DFT results

Bi6O4S5 (I4/mmm, No. 139) was studied in hybrid DFT (HSE06), where its calculated band-gap energy equals 1.26 eV.

Within hybrid DFT (HSE06), NbSeCl (R3m, No. 160) is found to have a calculated band-gap energy of 1.49 eV.

Within DD-r2SCANH, inverse spinel Mg2TiO4 (Imma) is found to have a calculated band-gap energy of 5.50 eV.

SnO2 (I-42d) was studied in r2SCAN+rVV10, where its calculated band-gap energy equals 2.76 eV. In the lab, SnO2 (rutile, P42/mnm) shows a band gap of 3.8 eV (powder, UV-vis-NIR diffuse reflectance).

the Ni-Pt-Ga compound Ni2PtGa3 (Cmmm, No. 65) was studied in DFT (r2SCAN), where its calculated band-gap energy equals 0.00 eV.

Within hybrid DFT (HSE06), BaTeO3 (R3m, No. 160) is found to have a calculated band-gap energy of 2.86 eV. In the lab, BaTeO3 (P21/m) shows an optical gap of 3.8 eV (from a Tauc plot for direct transitions, at an unstated temperature, by diffuse reflectance, on a powder).

lutetium silver selenide (LuAgSe2) (P-421m, No. 113) was studied in hybrid DFT (HSE06), where its calculated band-gap energy equals 1.89 eV.

Within r2SCAN+rVV10, WO2F2 (Cmcm, No. 63) is found to have a calculated band-gap energy of 3.24 eV.

Within HSE06 with spin-orbit coupling, SiI (P63/mmc, No. 194) is found to have a calculated band-gap energy of 1.02 eV.

Within r2SCAN+rVV10, RaBiO2Br (C2/m, No. 12) is found to have a calculated band-gap energy of 4.00 eV.

BaSbS2F (Pmn21, No. 31) was studied in hybrid DFT (HSE06), where its calculated band-gap energy equals 1.14 eV.

Within hybrid DFT (HSE06), BaSnTeS (P4mm, No. 99) is found to have a calculated band-gap energy of 0.77 eV.

Within DD-r2SCANH with spin-orbit coupling, hexagonal La2O2S (P-3m1, No. 164) is found to have a calculated band-gap energy of 4.68 eV.

Within hybrid DFT (HSE06), NH4OF5 (C2, No. 5) is found to have a calculated band-gap energy of 5.40 eV.

Within vdW-DF3-opt2, Nb2CSe2 (P-3m1, No. 164) is found to have a calculated band-gap energy of 0.00 eV.

Within DD-r2SCANH with spin-orbit coupling, Ba2YTiO5(OH) (Cm, No. 8) is found to have a calculated band-gap energy of 5.37 eV.